| crystal | symmetry | case | theory | remark | volume [Å³/atom] | experiment |
|---|---|---|---|---|---|---|
| tetragonal LaAg₂GeSb | P4/nmm, #129 | - | r2SCAN | - | 23 | - |
| In5SbAs4 | I4/mmm | - | PBEsol | - | 24 | - |
| MgCd5S4Te2 | P3m1 | - | AM05 | - | 28 | - |
| triclinic ordered Ag₂Si₀.₅Ge₀.₅S₃ | P1, #1 | - | r2SCAN | - | 22 | - |
| cassiterite (tin dioxide) | - | (100) biaxial strain, ε = -1.5% | r2SCAN | - | 12 | unstrained SnO2 (P42/mnm): volume 11.91 Å³/atom (diffraction) |
| CdHg2Zn2Te5 | R3m | - | Stillinger-Weber (force field) | - | 31 | - |
| monoclinic C₁₆H₂₈CuN₂O₂ | C2/c, #15 | (100) biaxial strain, ε = -2.25% | rVV10 | - | 8 | unstrained C16H28CuN2O2 (C2/c): volume 9.14 Å³/atom (173 K, diffraction) |
| tetragonal Y₄Rh₂Co₂BC | I4/mmm, #139 | -1.5% [001] uniaxial strain | PBEsol | - | 17 | - |
| C4H8N2S2 | C2/c | at 2 GPa | r²SCAN+D3(BJ) | - | 8 | C4H8N2S2 (C2/c) at ambient pressure: volume 9.57 Å³/atom (273 K, diffraction) |
| trigonal Ga₆NP₄As | P3m1, #156 | - | rSCAN | - | 19 | - |
| rhombohedral BiVH₆ | R3̄, #148 | - | r2SCAN | doubtful | 11 | - |
| orthorhombic CsTlTcFCl₅ | Imm2, #44 | - | PBEsol | - | 26 | - |
| monoclinic Cr₃Mg₄Al₄ | Cm, #8 | - | PBEsol | - | 17 | - |
| 1T-PdSe2 | P-3m1 | -1% uniaxial strain along [1-100] | PET-OMat-S (machine-learned potential) | - | 21 | unstrained PdSe2 (Pbca): volume 21.20 Å³/atom (diffraction) |
| orthorhombic RuCo₂IrRh₂Al₆ | Pmm2, #25 | Pmm2 atomic arrangement with 33% mixed pairs | MACE-MPA-0 (machine-learned potential) | - | 13 | - |
| epsilon-FeSi | P213 | - | r2SCAN | - | 11 | - |
| rhombohedral ordered Hg₀.₅Zn₀.₅S₀.₅Se₀.₅ | R3m, #160 | (0001) biaxial strain, ε = -3% | PBEsol | - | 23 | - |
| cubic Hf₃Cu | Pm3̄m, #221 | - | optB88-vdW | - | 19 | - |
| tetragonal ScPd₆Sb | P4/mmm, #123 | - | r2SCAN | - | 16 | - |
| Sr3V2O8 | R-3m | -1.5% uniaxial strain along [1-100] | PBEsol | - | 14 | unstrained Sr3V2O8 (R-3m): volume 14.10 Å³/atom (diffraction) |
| PtPdSi | F-43m | - | r2SCAN | - | 15 | - |
| orthorhombic FeAlSi₂ | Cmcm, #63 | - | r2SCAN | - | 13 | - |
| trigonal GaAl₂P₃ | P3m1, #156 | +1.6% [0001] uniaxial strain | PBEsol | - | 21 | - |
| cubic Fe₂MnPd | Fm3̄m, #225 | at 5 GPa | MS-PBEl | - | 13 | - |
| tetragonal Ag₈Pb | I4/mmm, #139 | - | r2SCAN | - | 18 | - |
| tetragonal Y₂Pd₁₂BiAs | I4/mmm, #139 | - | SevenNet-0 (machine-learned potential) | - | 17 | - |
| rhombohedral Zn₂In₂S₅ | R3m, #160 | - | HSE06+D3 | - | 22 | volume 22.00 Å³/atom (diffraction) |
| L12 ScPd₃ | - | - | MACE-MPA-0 (machine-learned potential) | - | 16 | volume 15.63 Å³/atom (diffraction) |
| monoclinic In₂Ga₂SnO₈ | C2/m, #12 | - | MACE-MPA-0 (machine-learned potential) | doubtful: it relaxed to a cell whose proportions differ from the given one's by over 8% | 13 | - |
| tetragonal ordered Cd₀.₄Zn₀.₆Se | I4̄m2, #119 | (001) biaxial strain, ε = +3.6% | r2SCAN | - | 26 | - |
| monoclinic Li₂Se₂BiPS₂ | Pm, #6 | - | PET-MAD-S 1.6 (machine-learned potential) | - | 23 | - |
| Ce2PdIn8 | P4/mmm | at 1 GPa | PBEsol | - | 23 | - |